Computed values

Task: estimate the SevenNet-l3i5 (machine-learned potential) result for Cu2 Mg1 O5 Zn2 in R3m.
Answer: bulk modulus 116 GPa

Task: estimate the mTASK result for As1 Cs1 Mg4 P2 in P4/mmm.
Answer: mean electron mass 0.37 m_e

Task: estimate the LDA result for C1 Ge1 Sn2 in P6₃mc (-3.6% biaxial strain parallel to (10-10)).
Answer: density of states within about 0.2 eV of the Fermi level 0.141 states/eV per atom, energy relative to the unstrained cell 30.52 meV/atom and mean in-plane stress, positive in tension -6.831 GPa

Task: estimate the GGA-PBEsol result for Ge1 Mo2 Si1 in P2/m.
Answer: transverse speed of sound in a polycrystal 2.699 km/s and elastic Debye temperature 369.3 K

Q: What does TPSS give for Cu2 Y2 Zn1 in Immm (remark: doubtful: it includes the strain energy of another functional's geometry)?
A: The energy of formation is -0.25 eV/atom.

Task: estimate the N12 result for Au1 Sb1 Sr1 in P6₃/mmc.
Answer: lowest optical phonon at the zone centre (negative if imaginary) 15.54 cm⁻¹

Q: What does r2SCAN+rVV10 give for F5 In1 Zn1 in C2/c (remark: doubtful: it includes the strain energy of another functional's geometry)?
A: The energy of formation is -2.71 eV/atom.

Task: estimate the HSE result for Cd3 O4 Zn1 in P-43m.
Answer: calculated band gap 1.22 eV
Measurements on Cd3 O4 Zn1 (alloy, Fm-3m) find an optical gap of 2.8 eV.